Computed values

| formula | symmetry | case | functional | remark | result | experiment |
|---|---|---|---|---|---|---|
| rhombohedral B₄NPSb₂ | R3m | - | LAK | doubtful: it includes the strain energy of another functional's geometry | heat of formation 0.50 eV per atom | - |
| tetragonal RbAgO | P4/nmm | - | PBEsol+D3(BJ) | - | average electron effective mass 0.64 m_e | - |
| CdI2-type HfSe₂ | - | - | GW (G0W0 from PBE) | - | calculated band gap Eg 1.01 eV | band gap 1.1 eV |
| rhombohedral Mg₂BiBr | R3m | - | PBE+D3(BJ) | doubtful | stiffness matrix element C11 42.75 GPa; stiffness matrix element C12 38.08 GPa; stiffness matrix element C13 11.84 GPa; stiffness matrix element C33 14.65 GPa; stiffness matrix element C44 7.69 GPa | - |
| tetragonal La₂ScTiO₆ | P4/mmm | - | MACE-MPA-0 (machine-learned potential) | - | volume 12.8 Å³ per atom | - |
| tetragonal SiGe₂N₄ | I4̄2d | - | PET-OMat-S (machine-learned potential) | - | volume 11.0 Å³ per atom | - |
| monoclinic Ga₃PAs₂ | Cm | uniaxially strained by -2.4% along [001] | PBE+D3(BJ) | - | volume 22.1 Å³ per atom | - |
| trigonal ordered Si₀.₅Ge₀.₅ | P3m1 | -1% (101̄0) biaxial strain | PBEsol0 | - | calculated smallest direct gap 2.075 eV | - |
| tetragonal Ge₃C | P4̄m2 | - | DFT-PBE | - | incompressibility 92 GPa | - |
| monoclinic SnGe₂Te₃ | Cm | - | DFT-PBEsol | - | heat of formation -0.15 eV per atom | - |
| orthorhombic ordered Mg₀.₅Cd₀.₅Se₀.₂₅Te₀.₇₅ | Amm2 | - | DFT-PBE | without LO-TO splitting | top zone-centre optical mode 261 cm⁻¹ | - |
| orthorhombic ScPb₂NbO₆ | Amm2 | -1.5% (100) biaxial strain | DFT-PBE | - | longest Sc–neighbour distance in the first coordination sphere 2.175 Å; out-of-plane strain ε⊥ for the (100) orientation 1.045 % | - |
| SnTe₂ | - | nanosheet | PW91 | - | electronic density of states near the Fermi level (within about 0.2 eV) 0.503 states/eV per atom | - |
| tetragonal CuSnO₂ | P4mm | - | SCAN | - | electronic density of states near the Fermi level (within about 0.2 eV) 0.399 states/eV per atom; mean magnitude of the group velocity on the Fermi surface 3.629 10⁵ m/s | - |
| WVS2Se2 | P3m1 | +2% biaxial strain in the (0001) plane, other dimensions held | PBE+rVV10L | - | calculated band gap Eg 0.00 eV | - |
| rutile SnO₂ | - | - | SevenNet-l3i5 (machine-learned potential) | - | volume 12.6 Å³ per atom | volume 11.92 Å³/atom (diffraction) |
| orthorhombic ordered Zr₀.₅Ti₀.₅Si | Cmmm | - | DFT (LDA) | doubtful | electronic density of states near the Fermi level (within about 0.2 eV) 0.521 states/eV per atom | - |
| tetragonal PtNiSi₂ | P4mm | uniaxially strained by +3% along [100] | DFT-r2SCAN | - | unit-cell parameter c 4.824 Å; mass per unit volume 9.796 g/cm³; average nearest-neighbor distance 2.345 Å; minimum first-shell distance around Ni 2.296 Å; longest Ni–neighbour distance in the first coordination sphere 2.838 Å; mean strain normal to the load axis -1.186 % | - |
| cubic CoPt | Pm3̄m | - | DFT (LDA) | - | calculated band gap Eg 0.00 eV | CoPt (P4/mmm): band gap 0 eV (metallic, no gap) |
| monoclinic HfSnCl₈ | P2 | - | PET-OMat-S+D3(BJ) (machine-learned potential) | - | heat of formation -1.68 eV per atom | - |
| tetragonal CaMnF₄ | I4/mcm | - | DFT-PBE | doubtful | harmonic average of the effective mass of holes over crystal directions 5.023 m_e | - |
| SrSi2 | P4132 | -4.5% biaxial strain in the (111) plane | TPSS | - | calculated band gap Eg 0.00 eV | unstrained SrSi2 (P4132): band gap 0.04 eV (infrared optical conductivity) |
| tetragonal ordered AlSb₀.₅As₀.₅ | P4̄m2 | - | DFT-PBEsol | - | transverse wave speed cT in a polycrystalline solid 2.901 km/s; elastic-constant Debye temperature TD 321.4 K | - |
| trigonal NaMn₇O₇F | P3m1 | uniaxially strained by +1.6% along [0001] | DFT-PBE | not the ground state | magnetization M 2.19 μB/atom | - |
| KNbO3 | P4mm | +0.75% biaxial strain in the (001) plane | HSE06@PBE | - | calculated smallest direct gap 4.200 eV | - |
| orthorhombic NbWGe₂Si₂ | Amm2 | - | PET-OMat-S (machine-learned potential) | without LO-TO splitting | top zone-centre optical mode 315 cm⁻¹ | - |
| rhombohedral ordered CdSn₀.₅Ge₀.₅O₃ | R3 | - | DFT-PBEsol | - | mass per unit volume 7.455 g/cm³; average nearest-neighbor distance 1.987 Å; cell parameter a 5.419 Å; unit-cell parameter c 13.46 Å; average nearest-neighbor distance at the 3-coordinate Cd site 2.193 Å | - |
| orthorhombic CsCuCl₃ | C222₁ | -0.5% (001) biaxial strain | DFT-HSE06 | - | calculated band gap Eg 0.68 eV | CsCuCl3 (perovskite): optical gap 2.2 eV (film, direct, UV-Vis Tauc plot) |
| FeCl₃ | - | nanosheet | DFT-r2SCAN | - | EA 6.47 eV | - |
| rock-salt YAs | Fm-3m | - | DFT-PBEsol | - | electronic density of states near the Fermi level (within about 0.2 eV) 0.117 states/eV per atom; shear modulus (VRH average) 54.01 GPa; polycrystalline Young's modulus (Hill) 133.1 GPa; stiffness matrix element C11 200.2 GPa; stiffness matrix element C12 24.04 GPa; stiffness matrix element C44 38.51 GPa | - |
| PdNi3Sn2Si2 | Pm | - | DFT-PBE | - | volume 15.9 Å³ per atom | - |
| orthorhombic In₂Ga₂N₃Sb | Amm2 | - | DFT-PBE | - | electronic density of states near the Fermi level (within about 0.2 eV) 0.190 states/eV per atom | - |